{"formula": "InAlAsP", "sg": "Pmm2", "xc": "HSE", "calculated smallest direct gap [eV]": 1.905}
{"formula": "ordered W0.5Mo0.5Te2", "sg": "P-6m2", "xc": "HSEsol", "calculated smallest direct gap [eV]": 1.381}
{"formula": "cubic BaSnO3", "sg": "Pm-3m", "case": "-0.5% uniaxial strain along [001]", "xc": "GLLB-SC", "calculated smallest direct gap [eV]": 3.257, "experimental value": "unstrained BaSnO3 (Pm-3m): smallest direct gap 3.5 eV (single crystal, onset of direct absorption, approximate, ellipsometry)"}
{"formula": "ordered Ge0.5Si0.5O2", "sg": "I4_1md", "case": "+1.5% uniaxial strain along [001]", "xc": "PBE0@PBE", "calculated smallest direct gap [eV]": 5.582}
{"formula": "ordered In1.5Ga0.5O3", "sg": "R3", "xc": "HSE06@PBE", "calculated smallest direct gap [eV]": 2.752}
{"formula": "InGa5P6", "sg": "Cm", "case": "+3% biaxial strain in the (001) plane", "xc": "LDA", "calculated smallest direct gap [eV]": 0.650}
{"formula": "GeC", "case": "sheet, +0.8% uniaxial strain along a shortest lattice vector", "xc": "GFN1-xTB (tight binding)", "calculated smallest direct gap [eV]": 2.368}
{"formula": "HfSiO4", "sg": "F-43m", "xc": "mBJ", "calculated smallest direct gap [eV]": 8.215}
{"formula": "SnGeSeTe", "sg": "R3m", "case": "+3% uniaxial strain along [0001]", "xc": "HSE06@PBE", "calculated smallest direct gap [eV]": 0.738}
{"formula": "Pb2SnSeTe2", "sg": "Imm2", "case": "+0.8% biaxial strain in the (010) plane", "xc": "GGA-PBEsol", "remark": "doubtful: the gap is so narrow that the bands may be crossed or inverted", "calculated smallest direct gap [eV]": 0.032}
{"formula": "Ba2HfZrO6", "sg": "P4/mmm", "case": "-2.4% biaxial strain in the (110) plane", "xc": "LDA", "calculated smallest direct gap [eV]": 3.210}
{"formula": "HfSnS2Se2", "sg": "P3m1", "case": "+2% biaxial strain in the (0001) plane, other dimensions held", "xc": "HSE06@PBE", "calculated smallest direct gap [eV]": 1.537}
{"formula": "Zn3SO2", "sg": "Cmc2_1", "xc": "PBEsol+D3(BJ)", "calculated smallest direct gap [eV]": 1.227}
{"formula": "BiSbTe3", "case": "sheet", "xc": "WC", "calculated smallest direct gap [eV]": 1.060}
{"formula": "WMoS2Se2", "case": "sheet", "xc": "HSE", "calculated smallest direct gap [eV]": 2.294}
{"formula": "ordered Hg0.5Zn0.5S", "sg": "P6_3mc", "case": "+2.25% shear strain between [1-100] and [0001]", "xc": "HSE06@PBE", "calculated smallest direct gap [eV]": 1.404}
{"formula": "gray selenium (Se)", "case": "+3% uniaxial strain along [11-20], other dimensions held", "xc": "HSE06@PBE", "calculated smallest direct gap [eV]": 1.133, "experimental value": "unstrained Se (P3221): smallest direct gap 1.95 eV (at an unstated temperature)"}
{"formula": "ordered Mg0.5Zn0.5O", "sg": "P3m1", "case": "-3% biaxial strain in the (10-10) plane, other dimensions held", "xc": "PBE0@PBE", "calculated smallest direct gap [eV]": 5.309, "experimental value": "Mg0.5Zn0.5O (alloy, P63mc): band gap 4.5 eV (film)"}
{"formula": "KAsSiO", "sg": "R3m", "xc": "HSE06@PBE", "calculated smallest direct gap [eV]": 1.415}
{"formula": "trigonal Te", "sg": "P3_121", "xc": "r²SCAN+D3(BJ)", "calculated smallest direct gap [eV]": 0.334, "experimental value": "band gap 0.34 eV (hexagonal)"}
{"formula": "Sr2OSe", "sg": "R-3m", "xc": "r²SCAN", "calculated smallest direct gap [eV]": 2.816}
{"formula": "zincblende Si0.5Ge0.5", "sg": "F-43m", "xc": "HSE", "calculated smallest direct gap [eV]": 2.191}
{"formula": "In4AlP3As2", "sg": "R3m", "case": "-2.4% biaxial strain in the (0001) plane", "xc": "GGA-PBE", "calculated smallest direct gap [eV]": 0.263}
{"formula": "Ni2In-type Rb2S", "xc": "PBE+D3", "calculated smallest direct gap [eV]": 2.001}